DFT results

According to MS0, monoclinic C2H6Hg2O6S2 (space group C2/c, no. 15) has a CBM effective mass of 0.65 m_e.
According to PET-OMAD-S (machine-learned potential), rhombohedral Pt2Pb5 (space group R-3m, no. 166) has a Voigt–Reuss–Hill shear modulus of 12.89 GPa, an E_VRH of 36.11 GPa, a second-order elastic constant C11 of 76.35 GPa, a second-order elastic constant C12 of 47.63 GPa, a second-order elastic constant C13 of 54.81 GPa and a second-order elastic constant C33 of 76.61 GPa.
At the TASK level, tetragonal CS2 (space group P42/mnm, no. 136) (at 2 gigapascals) shows a CBM effective mass of 1.21 m_e.
At the rVV10 level, r-BN (space group R3m) (+3% shear strain between [1-100] and [11-20]) shows an E_strained − E_unstrained of 8.662 meV/atom and a shear stress of 10.26 GPa.
According to HSE06, Hg2Cd3Te5 (space group R3m) (-1% biaxial strain in the (11-20) plane) has a computed E_g of 0.68 eV.
At the BEEF-vdW level, tetragonal NiAgGa4 (space group P4/mmm, no. 123) (-3% [001] uniaxial strain) shows a V/N of 18.1 A^3/atom.
At the rVV10 level, trigonal W3VS6Se2 (space group P3m1, no. 156) (at 2 gigapascals) shows a DOS near E_F (about ±0.4 eV) of 0.146 states/eV per atom, a spin polarisation of the electronic states near the Fermi level of -26.52 % and a largest on-site spin moment of 0.696 μ_B.
According to PBEsol, monoclinic Ir7Al3 (space group C2/m, no. 12) has a formation enthalpy of -0.42 eV per atom.
According to MS2, kotulskite (PdTe) (space group P63/mmc) has a formation enthalpy of -0.41 eV per atom. In the lab, it shows a formation enthalpy of -0.195 eV/atom (298 K).
At the SevenNet-0 (machine-learned potential) level, tetragonal Zr6WPd (space group I4/mmm, no. 139) shows a formation enthalpy of -0.10 eV per atom.
According to TPSS, SnBiTe3 (space group P21/m) has an optical reflectivity at a wavelength of 589 nm of 54.87 %, a refractive index at 589 nm of 5.037, an optical constant k at λ = 589 nm of 2.863, a refractive index at 193 nm of 0.814 and an optical constant k at λ = 193 nm of 1.796.
According to MACE-MPA-0 (machine-learned potential), CrPtGa (space group P3m1) has a softest optical mode frequency at q = 0 (negative if unstable) of 60.73 1/cm.
According to MACE-MPA-0 (machine-learned potential), tetragonal La4Sn2O (space group I4/mmm, no. 139) has a Voigt–Reuss–Hill shear modulus of 26.31 GPa, an E_VRH of 67.53 GPa, a second-order elastic constant C11 of 96.44 GPa, a second-order elastic constant C12 of 36.79 GPa, a second-order elastic constant C13 of 30.32 GPa and a second-order elastic constant C33 of 82.19 GPa.
At the MACE-MPA-0 (machine-learned potential) level, orthorhombic ScHfYTi5 (space group Amm2, no. 38) shows a bulk modulus K of 89 GPa.
At the MACE-MPA-0 (machine-learned potential) level, GdRuGe2 (space group P21/m) shows a V/N of 19.8 A^3/atom.
At the rev-vdW-DF2 level, ScInSeTe2 (space group R-3m) shows a V/N of 28.3 A^3/atom.
At the r2SCAN level, In3SiSn4 (space group Cmmm) (remark: doubtful: the k-mesh, or the interpolation on it, may be too coarse) shows a DOS near E_F (about ±0.2 eV) of 0.419 states/eV per atom.
At the PBEsol level, orthorhombic La4RuNi3 (space group Pmm2, no. 25) (in the La4RuAu3 lattice) shows a nearest-neighbor distance averaged over all atoms of 2.693 Å and an average distance from the Ni site to its 9 nearest neighbors of 3.024 Å.
According to PET-OMAD-S (machine-learned potential), trigonal HgMg2S2Te (space group P3m1, no. 156) has a V/N of 26.5 A^3/atom.
At the AM05 level, rhombohedral PdFeO2 (space group R-3m, no. 166) shows a DOS near E_F (about ±0.2 eV) of 1.109 states/eV per atom, a mean carrier speed at the Fermi energy of 1.535 10⁵ m/s and a spin polarisation of the electronic states near the Fermi level of -58.13 %.
At the PBEsol level, tiemannite (HgSe) (in the CdSe lattice) (remark: without LO-TO splitting) shows a highest optical phonon frequency at Γ of 134 1/cm. As measured, unstrained HgSe (F-43m) has a highest zone-centre phonon of 132 cm⁻¹ (far-infrared reflectivity).
At the HSE06+D3 level, Sr2TeBr2 (space group R-3m) shows a computed min. direct gap of 4.017 eV, a Voigt–Reuss–Hill shear modulus of 8.57 GPa, an E_VRH of 21.71 GPa, a second-order elastic constant C11 of 42.54 GPa, a second-order elastic constant C12 of 11.72 GPa and a second-order elastic constant C13 of 7.95 GPa.
At the HSE06 level, Ba2PbS3 (space group P-3m1) (remark: doubtful) shows a hole effective mass (harmonic mean over directions) of 0.539 m_e.
At the MACE-MPA-0+D3(BJ) (machine-learned potential) level, monoclinic Sb2S3 (space group P21/m, no. 11) shows a V/N of 24.3 A^3/atom. As measured, Sb2S3 (Pnma) has a volume of 24.25 Å³/atom (173 K, diffraction).
According to SCAN, monoclinic La2Cr2C3 (space group C2/m, no. 12) has a computed E_g of 0.00 eV.
At the r2SCAN0 level, Mg2HgZnS4 (space group Cm) shows a computed min. direct gap of 3.308 eV.
At the r2SCAN level, L12 PtNi3 (space group Pm-3m, no. 221) (under +2.4% shear between [110] and [001]) shows a net magnetization of 0.70 Bohr magnetons per atom. In the lab, unstrained PtNi3 (Cu3Au type (L1_2), ordered, Pm-3m) shows a saturation moment per atom of 0.38 μB (annealed, ordered; extrapolated to 0 K).
According to r2SCAN, orthorhombic Pd5Ni4 (space group Immm, no. 71) (-1% [100] uniaxial strain) has a computed E_g of 0.00 eV.
At the WC level, orthorhombic HfPt (space group Pmma, no. 51) shows a DOS near E_F (about ±0.2 eV) of 0.780 states/eV per atom and a mean carrier speed at the Fermi energy of 4.374 10⁵ m/s.
At the CHGNet 0.3.0 (machine-learned potential) level, monoclinic Gd2Mn2O7 (space group C2/m, no. 12) (remark: doubtful: it relaxed to a cell whose proportions differ from the given one's by over 8%) shows a V/N of 15.3 A^3/atom.
At the HSE06 level, cubic Np (space group Im-3m, no. 229) shows a DOS near E_F (about ±0.2 eV) of 2.326 states/eV per atom and a mean carrier speed at the Fermi energy of 4.039 10⁵ m/s.
At the PBEsol+SOC level, cubic MnCo2 (space group Fd-3m, no. 227) (in the TiCo2 lattice) shows a DOS near E_F (about ±0.2 eV) of 1.107 states/eV per atom, a largest on-site spin moment of 3.398 μ_B and a largest orbital moment magnitude on any atom of 0.082 μ_B.